First-principles data

## Y₂Pd₄InSn₃ in #115
DFT (r2SCAN) results
spectral extent of optical hyperbolicity: 0.00 eV
absorptive part ε2 of the interband dielectric function averaged from 800 to 2500 nm: 25

## CaMnCoSi₂ in #119
DFT (r2SCAN) results
μ_Mn: 2.95 Bohr magnetons
μ_Co: -0.55 Bohr magnetons
μ_Si: -0.06 Bohr magnetons

## Sr₂Au₃Zn₄Ga in #115
DFT (r2SCAN) results
reflectivity (450 nm): 71 %
reflectivity (550 nm): 71 %
reflectivity (633 nm): 71 %
reflectivity (650 nm): 72 %

## BaAgCoF6 in P1
r2SCAN+U results
distance to the convex hull: 20 meV per atom
density: 5.61 g/cc

## ZrNi₉Al₂ in #123
DFT (r2SCAN) results
main component Vzz of the EFG tensor at Zr: 0.76 ×10²¹ V/m²
asymmetry parameter of the electric field gradient at Zr: 0.00
unsigned quadrupole coupling constant (QCC) of Zr: 3.21 MHz
highest-frequency Zr NQR line: 0.964 MHz
main component Vzz of the EFG tensor at Al: -0.07 ×10²¹ V/m²
asymmetry parameter of the electric field gradient at Al: 0.00

## Rb2BiNpTe4 in P2/m
r2SCAN+rVV10 results
VB1–VB2 splitting in the spin channel of the VBM: 0.10 eV

## Sr₂InTeO₆ in #14
DFT (r2SCAN) results
orbital-resolved DOS at EF for Sr 4d (eV⁻¹ per Sr atom): 0.013
orbital-resolved DOS at EF for In 5s (eV⁻¹ per In atom): 0.059
orbital-resolved DOS at EF for In 5p (eV⁻¹ per In atom): 0.079
orbital-resolved DOS at EF for Te 5s (eV⁻¹ per Te atom): 0.40
orbital-resolved DOS at EF for Te 5p (eV⁻¹ per Te atom): 0.012
orbital-resolved DOS at EF for O 2p (eV⁻¹ per O atom): 0.12

## C₁₄H₁₈Fe in #2
hybrid DFT (HSE06) results
computed energy gap: 2.50 eV

## quadruple perovskite CeCu₃Cr₄O₁₂
r2SCAN+U results
Cu–O nearest-neighbor distance: 1.90 angstrom
Cr–O nearest-neighbor distance: 1.95 angstrom
Ce–O nearest-neighbor distance: 2.54 angstrom

## Cs3GaP2 in P21/c
r2SCAN+rVV10 results
cell volume per atom: 37.0 Å^3/atom
measured: volume 37.64 Å³/atom (diffraction)

## ordered Ni₃Sb₀.₅As₀.₅ in #123
DFT (r2SCAN) results
real part of the dielectric function at 633 nm: -11
imaginary part of the relative permittivity at 633 nm: 22

## CuSbTeO6 in P-31c
r2SCAN+U results
interband absorption onset energy: 0.60 eV
solar absorptance of an opaque sample: 86 %
visible light transmittance of a 10 nm film: 80 %
spectral extent of optical hyperbolicity: 0.00 eV
absorptive part ε2 of the interband dielectric function averaged from 800 to 2500 nm: 1.4

## La3Al2Ge4 in C2/m
DFT (r2SCAN) results
free-carrier plasma frequency: 3.70 eV
vF,rms: 5.69 ×10⁵ m/s
interconnect figure of merit ρλ: 21.5 ×10⁻¹⁶ Ω m²
min. plasma freq.: 2.92 eV
plasma frequency along the direction where it is highest: 4.04 eV
ρ0λ along the best axis: 18.1 ×10⁻¹⁶ Ω m²

## Y6ZnS5 in C2/m
DFT (r2SCAN) results
imaginary dielectric function ε2 (interband only) at 0.5 eV: 27
imaginary dielectric function ε2 (interband only) at 0.75 eV: 25
imaginary dielectric function ε2 (interband only) at 1 eV: 25
imaginary dielectric function ε2 (interband only) at 1.25 eV: 23
imaginary dielectric function ε2 (interband only) at 1.5 eV: 17
imaginary dielectric function ε2 (interband only) at 2 eV: 9.4

## InBi₂ in #139
r2SCAN+rVV10 results
spectral extent of optical hyperbolicity: 0.23 eV
absorptive part ε2 of the interband dielectric function averaged from 800 to 2500 nm: 34

## C₁₄H₂₁NO₃ in #4
hybrid DFT (HSE06) results
computed smallest direct gap: 4.60 eV
computed E_gap with SO coupling: 4.59 eV